Calculated properties

crystal; space group; system; functional; remark; result; observed
Li2HgBr4; P-42m, #111; neutral lithium vacancy, supercell of 28 atoms; TPSSh; -; "computed widest gap near the Fermi level 2.632 eV; computed gap between filled and empty levels 0.000 eV; net spin moment of the cell 1 μB; largest spin moment on one atom 0.142 μB"; -
Cs5AuO2Se; P4/mmm, #123; neutral selenium vacancy, supercell of 36 atoms; hybrid DFT (HSE06); -; computed widest gap near the Fermi level 1.415 eV; -
CaI2; R-3m, #166; neutral calcium vacancy, supercell of 36 atoms; r2SCAN+D3(BJ); -; "computed widest gap near the Fermi level 3.737 eV; computed gap between filled and empty levels 0.000 eV"; undoped CaI2 (P-3m1): band gap 6.0 eV
Ni5O8; C2/m; -; r2SCAN+rVV10; not the ground state; "computed widest gap near the Fermi level 0.439 eV; computed gap between filled and empty levels 0.439 eV"; -
CaAl2O4; P21/m, #11; tellurium at the calcium position, substitution level 1/4; DD-RSH-CAM; -; "computed widest gap near the Fermi level 5.063 eV; computed gap between filled and empty levels 5.063 eV"; -
WMo3SSe7; P3m1; neutral Se interstitial, 36-atom cell; GW (G0W0@PBEsol); -; "computed widest gap near the Fermi level 0.750 eV; computed gap between filled and empty levels 0.750 eV"; -
KScTl2I6; R3, #146; bromine at the iodine position (site 1 of 2), substitution level 1/18; DFT (PBEsol); -; "computed widest gap near the Fermi level 2.184 eV; computed gap between filled and empty levels 2.184 eV"; -
Cu2CdSiS4; Pmn21, #31; selenium at the sulfur position (site 1 of 3), substitution level 1/16; hybrid DFT (HSE06); -; "computed widest gap near the Fermi level 2.287 eV; computed gap between filled and empty levels 2.287 eV"; undoped Cu2CdSiS4 (Pmn21): optical gap 2.52 eV (at an unstated temperature, by diffuse reflectance spectroscopy)
La4N2Se3; C2/c, #15; phosphorus at the nitrogen position, substitution level 1/8; hybrid DFT (HSE06); -; "computed widest gap near the Fermi level 1.938 eV; computed gap between filled and empty levels 1.938 eV"; -
Cd2ZnWO6; P21/c, #14; -; GW (G0W0@PBEsol); -; "computed widest gap near the Fermi level 3.536 eV; computed gap between filled and empty levels 3.536 eV"; -
Ca5Ge3O11; P-1, #2; -; hybrid DFT (HSE06); -; "computed widest gap near the Fermi level 5.193 eV; computed gap between filled and empty levels 5.193 eV"; -
Li2TiF6; P-31m, #162; -; PBEsol+SOC; -; "computed widest gap near the Fermi level 4.710 eV; computed gap between filled and empty levels 4.710 eV"; -
In3Ga2AlAs6; Pmm2, #25; -; r2SCAN+SOC; -; "computed widest gap near the Fermi level 0.487 eV; computed gap between filled and empty levels 0.487 eV"; -
Cu2HgSiS4; Pmn21; Zn substituting for Hg, 1 in 4; DFT (r2SCAN); -; "computed widest gap near the Fermi level 0.927 eV; computed gap between filled and empty levels 0.927 eV"; -
NaBiZr2O6; R3, #146; tin at the bismuth position, substitution level 1/4; DFT (r2SCAN); doubtful: the cell isn't fully relaxed; "computed widest gap near the Fermi level 1.518 eV; computed gap between filled and empty levels 0.714 eV"; -
InBiO4; P2/c, #13; zinc at the indium position, substitution level 1/4; hybrid DFT (HSE06); -; "computed widest gap near the Fermi level 0.940 eV; computed gap between filled and empty levels 0.940 eV; net spin moment of the cell 1 μB; largest spin moment on one atom 0.439 μB"; -